Simulation summary

formula & symmetry & system & lab value & theory & remark & calculated band gap E_g [eV] \\
\hline
LaMn2Si2 & I4/mmm & - & - & GGA-PBE & - & 0.00 \\
InGa3P2As2 & P1 & - & - & HSE03 & - & 1.48 \\
BiSbSeTe2 & P2/m & sheet, 2 layers & - & r²SCAN+D3(BJ) & - & 0.67 \\
C16 Al₂Cu (101) surface & - & slab thickness = 9.5 Å & bulk Al2Cu (Al2Cu type, I4/mcm): band gap 0 eV (a metal, no gap) & GGA-PBEsol & - & 0.00 \\
ordered Ba₂GeSe₂Te₁.₅S₀.₅ & Pm, No. 6 & - & - & RPBE & - & 1.20 \\
polar orthorhombic ZrO₂ (100) surface & - & slab thickness = 8.0 Å & bulk ZrO2 (phase not stated): band gap 5.8 eV (indirect) & HSE06@PBE & - & 5.59 \\
ZnTe (110) surface & - & slab thickness = 6.4 Å & bulk ZnTe (F-43m): band gap 2.39 eV (2 K) & HSE06@PBE & - & 2.21 \\
CoAuSi4 & R-3m & (11-20) surface, 5.9 Å film & - & GGA-PBE & - & 0.00 \\
PtPdTe₄ (010) surface & P2₁/c, No. 14 & slab thickness = 9.9 Å & - & HSE & - & 0.00 \\
KNbO3 & Pm-3m & - & - & GGA-PBE & - & 1.53 \\
Au₃NbSe₂S₂ & Cmm2, No. 35 & - & - & GW (G0W0@PBE) & - & 0.91 \\
MgGeO3 & C2/m & - & MgGeO3 (Pbca): optical gap 5.68 eV (polycrystal, 295 K, diffuse reflectance) & HSE & - & 4.55 \\
Ti2NbN3 & I4/mmm & (001) surface, 6.4 Å film & - & r²SCAN+rVV10 & - & 0.00 \\
beta-Ga2O3 & C2/m & (001) surface, 5.6 Å film & bulk Ga2O3 (β, C2/m): optical gap 4.7 eV (single crystal, (001) face, UV transmission) & r²SCAN+D3(BJ) & - & 2.05 \\
rock-salt HfN (001) surface & Fm-3m, No. 225 & slab thickness = 9.1 Å & bulk HfN (Fm-3m): band gap 0 eV (a metal, no gap) & DFT-LDA & - & 0.00 \\
SnSSe & C2/m, No. 12 & - & SnSSe (alloy, P-3m1): band gap 1.59 eV (nanostructure, diffuse reflectance) & PBE+D3(BJ) & - & 0.74 \\
Cs2YAsSe & P-6m2 & - & - & PW91 & - & 0.00 \\
Zr3WRu2Si3 & Amm2 & (010) surface, 11.9 Å film & - & r²SCAN & - & 0.00 \\
delafossite LaCuO2 & R-3m & (11-20) surface, 3.9 Å film & - & r²SCAN & - & 2.69 \\
ordered W₀.₅Mo₀.₅S₂ & Pmmn, No. 59 & nanosheet, 1-layer & W0.5Mo0.5S2 (alloy, P63/mmc): band gap 2.2 eV (1 layer, 300 K, scanning tunnelling spectroscopy) & PBE0@PBE & - & 2.98 \\
ordered W₀.₅Mo₀.₅SSe & Cm, No. 8 & nanosheet, 2 monolayers & W0.5Mo0.5SSe (alloy, P63/mmc): optical gap 1.74 eV (nanostructure, UV-Vis absorbance) & GGA-PBEsol & - & 1.16 \\
BiSb₃Te₆ & Pm, No. 6 & - & BiSb3Te6 (alloy, R-3m): band gap 0.17 eV (FTIR absorption edge) & PBE+D3(BJ) & - & 0.00 \\
ordered Al₀.₅Ga₀.₅As (010) surface & Cm, No. 8 & slab thickness = 17.9 Å & - & HSE06@PBE & - & 1.85 \\
InAl₂P₂As & P3m1, No. 156 & - & - & GGA-PBEsol & - & 0.67 \\
B₂NP (11-20) surface & R3m, No. 160 & slab thickness = 8.7 Å & - & HSE06@PBE & - & 1.11 \\
B2 AgLi & - & - & - & PBE+D3(BJ) & - & 0.00 \\
zinc-blende GaAs & F-43m & (110) surface, 10.0 Å film & bulk GaAs (F-43m): band gap 1.43 eV (bulk) & HSE06@PBE & - & 1.36 \\
PdCuSn2 & R3 & - & - & GGA-PBEsol & - & 0.00 \\
3R-MoS₂ & R3m, No. 160 & nanosheet, 5 monolayers & - & DFT-LDA & - & 0.69 \\
ordered In₀.₈Al₀.₂P₀.₆As₀.₄ (010) surface & Cm, No. 8 & slab thickness = 4.2 Å & - & GGA-PBEsol & - & 1.69 \\
zircon-type HfSiO₄ (110) surface & - & slab thickness = 9.4 Å & bulk HfSiO4 (amorphous): band gap 6.0 eV & AM05 & doubtful: the pseudopotential, basis or grid may have caused an error & 3.58 \\
ordered Sc₀.₂₅In₀.₇₅N & Pm-3m, No. 221 & - & - & PBE0 & - & 1.64 \\